Computed values

At the SevenNet-0 (machine-learned potential) level, Al₃Co₂Ir₄Ni₂Sc₅ in Pm shows a volume per atom of 15.0 Å^3/atom.
According to r2SCAN+rVV10, Te substituting for S in CoSeS in P213 (1 in 8) has an average DOS within approximately ±0.4 eV of the Fermi level of 0.737 states/eV per atom.
According to r2SCAN+SOC, Ni(Ag) in α′-Ag₃In in Pm-3m (4.17% Ni-doped) (remark: doubtful) has an average DOS within approximately ±0.4 eV of the Fermi level of 0.331 states/eV per atom.
According to PBEsol, a (100)-cut slab of Ni₂YZn₄ (~10 Å thick, indexed on the ordered crystal's axes, outermost Zn replaced by Hg) has a work function φ of 4.44 eV.
According to optB86b-vdW, Y2SiSe in R-3m has an average DOS within approximately ±0.2 eV of the Fermi level of 0.228 states/eV per atom and a ⟨vF⟩ of 4.606 10⁵ m/s.
At the GFN1-xTB (tight binding) level, CGe in Cmc2₁ shows a hole eff. mass (directional harmonic avg.) of 0.525 m0.
At the r2SCAN level, Co2NiB in C2 shows an average DOS within approximately ±0.4 eV of the Fermi level of 0.696 states/eV per atom, an electron spin polarization in an energy window around EF of -49.77 % and a largest atomic spin magnetic moment of 1.799 μ_B.
According to PBEsol, GeNi₆Si in Fm-3m has an average DOS within approximately ±0.4 eV of the Fermi level of 0.658 states/eV per atom, an isotropic shear modulus μ (Hill approximation) of 107.7 GPa, a VRH-averaged elastic modulus E of 279.1 GPa, a maximum phonon frequency at Γ (simulation cell) of 332.1 cm^-1, a formation energy referenced to the Pm-3m phases of Ni₃Si and Ni₃Ge of 5.483 meV per atom and a Poisson's ratio from the Hill-averaged bulk and shear moduli of 0.296.
According to PET-OMat-S (machine-learned potential), Hf₆NiSe₂ in P-62m has a single-crystal elastic constant C44 of 76.63 GPa, a Poisson's ratio from the Hill-averaged bulk and shear moduli of 0.277, a longitudinal sound velocity vl (polycrystalline) of 4.028 km s⁻¹, an isotropic aggregate VS of 2.237 km s⁻¹ and a Debye temperature (elastic) of 278.0 K.
At the r2SCAN level, Ag₃Ba₂GeIn₃Li in P-4m2 (remark: doubtful: the cell and its end members may not have kept one structure) shows a formation energy referenced to the P-4m2 phases of Ba₂LiAg₃In₄ and Ba₂LiAg₃Ge₄ of 30.35 meV per atom.
At the r2SCAN+D3(BJ)-ATM level, the (010) facet of CsNO₃Os in Pnma (film 3.6 angstroms in thickness) shows a surface energy per unit area of 0.21 J m⁻².
According to SOGGA, the (10-10) facet of Bi₂PdY₆ in P-62m (film 7.2 angstroms in thickness) has an average DOS within approximately ±0.2 eV of the Fermi level of 1.255 states/eV per atom.
According to r2SCAN+rVV10, the (100) facet of CoFeNiPt in I-4m2 (film 3.7 angstroms in thickness) has a net magnetization of 1.67 μB/atom.
At the LDA level, Hg(In) (site 2 of 2) in AlAs₂In₃Sb₂ in Amm2 (sublattice concentration 1/12) shows a calculated energy separation between the highest filled and lowest empty states of 0.000 eV.
At the LDA level, neutral V(Ba) in AuBa₂InO₄ in P4/mmm (32-atom supercell) (remark: doubtful: the moment doesn't fit the electron count, so bands are partly filled on this k-mesh) shows a net spin magnetisation per cell of 1.778 μ_B and a largest atomic spin magnetic moment of 0.128 μ_B.
At the HSE06 level, the (10-10) facet of In₃La₃Pt₂ in P-62m (film 6.7 angstroms in thickness) (remark: doubtful: it includes the strain energy of another functional's geometry) shows a surface energy per unit area of 1.11 J m⁻².
At the PBEsol level, the (11-20) facet of AgAl₃Ti₂ in P3m1 (film 5.8 angstroms in thickness) shows an average DOS within approximately ±0.2 eV of the Fermi level of 0.801 states/eV per atom.
According to PBEsol, As(Bi) in Al₂BaBi₂O₇ in R32 (sublattice concentration 1/8) has an energy of substitution of -0.73 eV.
At the r2SCAN+D3(BJ) level, a sheet of Ga2SeS in R3m (2 layers) shows a calculated direct gap Eg,dir of 2.303 eV.
According to BEEF-vdW, TaNb2Al9 in C2/m (remark: doubtful: it includes the strain energy of another functional's geometry) has a formation energy from the elements of -0.40 eV per atom.
At the HSE06+D3(BJ) level, a two-dimensional crystal of HfS₆SnV in Cm (2 layers thick) shows a calculated bandgap energy of 1.02 eV.
At the v2-sregTM level, AlAsB₂InSb₃ in Cm shows a calculated bandgap energy of 0.00 eV.
In experiments on F6GaK2Li (Fm-3m), a = 7.97 Å (powder X-ray diffraction). According to HSE06, F₆GaK₂Li in Fm-3m has an a of 8.004 angstrom.
At the PBEsol level, neutral Zr(Al) in Al₃Cu₂PdZr₃ in P31m (27-atom supercell) shows an average DOS within approximately ±0.4 eV of the Fermi level of 0.632 states/eV per atom.
According to PET-OMat-S (machine-learned potential), Hf(Nb) (6-fold site) in Ba₂Nb₂O₇ in Cmc2₁ (sublattice concentration 1/8) has an energy of substitution of -0.92 eV.
According to PBEsol+D3(BJ), As(Se) in CsNa₂SbSe₄ in I-42m (sublattice concentration 1/16) has a net spin magnetisation per cell of 1 μ_B and a largest atomic spin magnetic moment of 0.715 μ_B.
According to optB86b-vdW, Te substituting for Se in a sheet of Th2S2SeH2 (1 in 4) (remark: doubtful: it includes the strain energy of another functional's geometry) has an energy of substitution of 1.03 eV.
At the r2SCAN level, Ca6Ir6AlGa2 in Immm shows an average DOS within approximately ±0.4 eV of the Fermi level of 0.453 states/eV per atom and a formation energy referenced to the Immm phases of Ca₂Ir₂Ga and Ca₂Ir₂Al of -0.128 meV per atom.
According to r2SCAN+SOC, S(C) (6-fold site) in CN₂Nb₂V in P3m1 (sublattice concentration 1/8) (remark: doubtful: it includes the strain energy of another functional's geometry) has an energy of substitution of 1.44 eV.
According to MACE-MPA-0 (machine-learned potential), neutral V(Mo) (site 1 of 2) in C₂Mo₂NbW in P2₁ (24-atom supercell, elemental reference states) has a defect formation enthalpy ΔHf of 2.97 eV.
According to r2SCAN+D3(BJ), a two-dimensional crystal of MoS₄Te₂W₂ in Cm (2 layers thick) has a cleavage energy of 0.54 J m⁻².
At the r2SCAN level, Na(Mn) (next to 4 Co and 4 Mn) in AlCoMn₂ in F-43m (sublattice concentration 1/16) shows an energy of substitution of 2.73 eV.